With DFT-PBE, we obtain for Co₃S₂Sn₂ (R-3m, #166) a theoretical energy gap of 0.00 eV. In the lab, Co3S2Sn2 (R-3m) shows a band gap of 0 eV (metallic, no gap).
Calculations on Fe₂MoNi₂ (C2/m, #12) with LAK (remark: doubtful) yield a theoretical energy gap of 0.00 eV.
With HSE06@PBE, we obtain for BiI₆Sb (R3, #146) a theoretical energy gap of 2.71 eV.
Calculations on the (110) surface of B2 TiRu (Pm-3m) (4.4 Å film) with DFT-r2SCAN yield a theoretical energy gap of 0.00 eV. In experiments on bulk TiRu (B2, Pm-3m), the band gap is 0 eV (a metal, no gap).
With DFT-PBE, we obtain for NaS₂Y(11-20) (R-3m, #166) (t_film = 6.0 Å) a theoretical energy gap of 1.69 eV. As measured, NaS2Y (R-3m) has a band gap of 4.01 eV (doped, band edge in photoluminescence excitation).
With DFT-PBE, we obtain for GeMgN₂(11-20) (R-3m, #166) (t_film = 4.4 Å) a theoretical energy gap of 0.00 eV. When GeMgN2 (Pna21) is measured, the band gap is 4.28 eV (film, optical transmittance).
With WC, we obtain for CrSi2-type Ge₂Nb a theoretical energy gap of 0.00 eV. As measured, it has a band gap of 0 eV (a metal, no gap).
With DFT-r2SCAN, we obtain for an ultrathin sheet of hexagonal CdH₂O₂ (2-layer stack) a theoretical energy gap of 2.59 eV. Measurements on CdH2O2 (P-3m1) find a band gap of 4.45 eV (nanostructure, 40 nm, optical absorption).